Formula  Space group  Case  Method  Remark  Result  experiment
NaCaP  P-62m  -  LDA  -  hole mass (harmonic mean over directions) 0.434 m_e; shear modulus (Hill average) 35.93 GPa; Young's modulus (Hill average) 86.98 GPa; elastic constant C11 92.63 GPa; elastic constant C12 26.76 GPa  -
NaAsS$_{2}$  C2/c  -  HSE06  -  calculated band gap 1.81 eV  NaAsS2 (P21/c): band gap = 2.23 eV
Zn$_{2}$CuGe  Pmm2  -  PBEsol  -  lowest optical phonon at the zone centre (negative if imaginary) 56.92 cm⁻¹  -
ZrHfC  P3m1  -  LDA  -  volume 16.1 Å³/atom  -
IrTiAs  P$\bar{6}$2m  -  PBEsol  -  elastic constant C33 275.5 GPa; elastic constant C44 72.42 GPa; Poisson's ratio (Hill average) 0.340; longitudinal speed of sound in a polycrystal 5.228 km/s; transverse speed of sound in a polycrystal 2.575 km/s; elastic Debye temperature 349.1 K  -
Zn$_{4}$Hg$_{3}$CdSe$_{8}$  P3m1  -  PBEsol  without LO-TO splitting  top optical phonon 226 cm-1  -
Sn$_{2}$SSe$_{2}$Te  P3m1  -  rev-vdW-DF2  -  volume 27.2 Å³/atom  -
CoAuIn3  P3m1  at 9 GPa  r2SCAN  -  density of states within about 0.2 eV of the Fermi level 0.290 states/eV per atom; Drude plasma energy (mean over directions) 4.458 eV; Drude plasma energy (in the basal plane) 4.908 eV; Drude plasma energy (along c) 3.384 eV; resistivity times mean free path, ρλ (mean over directions) 18.52 10⁻¹⁶ Ω m²; resistivity times mean free path, ρλ (in the basal plane) 15.44 10⁻¹⁶ Ω m²  -